Band gap, by material and method

### Li2In2GeSe6 (Cc)
| source | value | notes |
|---|---|---|
| PBE0 | 2.86 eV | calculated |
| DFT (r2SCAN) | 1.65 eV | calculated |
| PBEsol-1/2, on the r2SCAN+rVV10 structure | 2.10 eV | calculated |
| DFT (LDA) | 1.12 eV | calculated |
| QSGW, on the r2SCAN+rVV10 structure | 3.16 eV | calculated |
| hybrid DFT (HSE06) | 2.16 eV | calculated |
| DFT (PBE) | 1.17 eV | calculated |
| DFT (PBEsol) | 1.13 eV | calculated |
| experiment | 2.3 eV | powder |

### A15 Nb3Os (Pm-3n)
| source | value | notes |
|---|---|---|
| revPBE | 0.00 eV | calculated |
| MS2 | 0.00 eV | calculated |
| PBEsol+SOC | 0.00 eV | calculated |
| TPSS | 0.00 eV | calculated |
| DFT (PBEsol) | 0.00 eV | calculated |
| DFT (PBE) | 0.00 eV | calculated |
| DFT (r2SCAN) | 0.00 eV | calculated |
| DFT (LDA) | 0.00 eV | calculated |
| experiment | 0 eV | A15, a metal, no gap |

### Hg3Te2I2 (C2/c)
| source | value | notes |
|---|---|---|
| r2SCAN+rVV10 | 1.77 eV | calculated |
| hybrid DFT (HSE06) | 2.24 eV | calculated |
| experiment | 1.93 eV | - |

### C14 Laves phase LuRu2
| source | value | notes |
|---|---|---|
| DFT (r2SCAN) | 0.00 eV | calculated |
| experiment | 0 eV | C14, a metal, no gap |

### delta3-MoN
| source | value | notes |
|---|---|---|
| r2SCAN+D4 | 0.00 eV | calculated |
| hybrid DFT (HSE06) | 0.00 eV | calculated |
| PBE0 | 0.00 eV | calculated |
| BEEF-vdW | 0.00 eV | calculated |
| DFT (PBE) | 0.00 eV | calculated |
| DFT (r2SCAN) | 0.00 eV | calculated |
| DFT (LDA) | 0.00 eV | calculated |
| DFT (PBEsol) | 0.00 eV | calculated |
| experiment | 0 eV | hexagonal, ordered, a metal, no gap |

### Ag3AsO4 (P-43n)
| source | value | notes |
|---|---|---|
| M06-SX | 1.55 eV | calculated |
| DFT (LDA) | 0.00 eV | calculated |
| LAK | 0.27 eV | calculated |
| TPSS | 0.00 eV | calculated |
| DFT (PBEsol) | 0.00 eV | calculated |
| DFT (PBE) | 0.00 eV | calculated |
| DFT (r2SCAN) | 0.07 eV | calculated |
| hybrid DFT (HSE06) | 1.25 eV | calculated |
| experiment | 1.6 eV | powder |
| experiment | 1.55 eV | optical gap, from a Tauc plot for direct transitions, at an unstated temperature, by diffuse reflectance, on a powder |

### AgInO2 (R-3m)
| source | value | notes |
|---|---|---|
| DFT (LDA) | 0.00 eV | calculated |
| DFT (PBEsol) | 0.00 eV | calculated |
| DFT (PBE) | 0.00 eV | calculated |
| PBE+D3 | 0.00 eV | calculated |
| experiment | 1.9 eV | α, delafossite |
| experiment | 1.92 eV | α, delafossite |
| experiment | 2.1 eV | 3-layer polytype, powder, diffuse reflectance |

### La4O4Se3 (Amm2)
| source | value | notes |
|---|---|---|
| QSGW | 3.22 eV | calculated |
| HSEsol | 2.34 eV | calculated |
| DFT (PBEsol) | 1.15 eV | calculated |
| DFT (PBE) | 1.45 eV | calculated |
| DFT (LDA) | 1.12 eV | calculated |
| DFT (r2SCAN) | 1.82 eV | calculated |
| optB86b-vdW | 1.38 eV | calculated |
| r2SCANh | 2.43 eV | calculated |
| experiment | 1.9 eV | powder, diffuse reflectance |
| experiment | 1.89 eV | diffuse reflectance |

### hexagonal TaSi2
| source | value | notes |
|---|---|---|
| revTPSS | 0.00 eV | calculated |
| DFT (LDA) | 0.00 eV | calculated |
| DFT (r2SCAN) | 0.00 eV | calculated |
| DFT (PBE) | 0.00 eV | calculated |
| vdW-DF-cx | 0.00 eV | calculated |
| optB86b-vdW | 0.00 eV | calculated |
| DFT (PBEsol) | 0.00 eV | calculated |
| RPBE | 0.00 eV | calculated |
| experiment | 0 eV | a metal, no gap |

### α-Hg (R-3m)
| source | value | notes |
|---|---|---|
| DFT (LDA) | 0.00 eV | calculated |
| HSE03 | 0.00 eV | calculated |
| vdW-DF-cx | 0.00 eV | calculated |
| DFT (PBEsol) | 0.00 eV | calculated |
| r2SCAN+rVV10 | 0.00 eV | calculated |
| DFT (r2SCAN) | 0.00 eV | calculated |
| HSEsol | 0.00 eV | calculated |
| hybrid DFT (HSE06) | 0.00 eV | calculated |
| experiment | 0 eV | solid, a metal, no gap |

### AgCd (Pm-3m)
| source | value | notes |
|---|---|---|
| DFT (PBE) | 0.00 eV | calculated |
| revPBE | 0.00 eV | calculated |
| SCAN | 0.00 eV | calculated |
| DFT (LDA) | 0.00 eV | calculated |
| rSCAN | 0.00 eV | calculated |
| DFT (PBEsol) | 0.00 eV | calculated |
| DFT (r2SCAN) | 0.00 eV | calculated |
| r2SCAN+rVV10 | 0.00 eV | calculated |
| experiment | 0 eV | metallic, no gap |

### YbPdGe (Imm2)
| source | value | notes |
|---|---|---|
| DFT (r2SCAN) | 0.00 eV | calculated |
| hybrid DFT (HSE06) | 0.00 eV | calculated |
| experiment | 0 eV | a metal, no gap |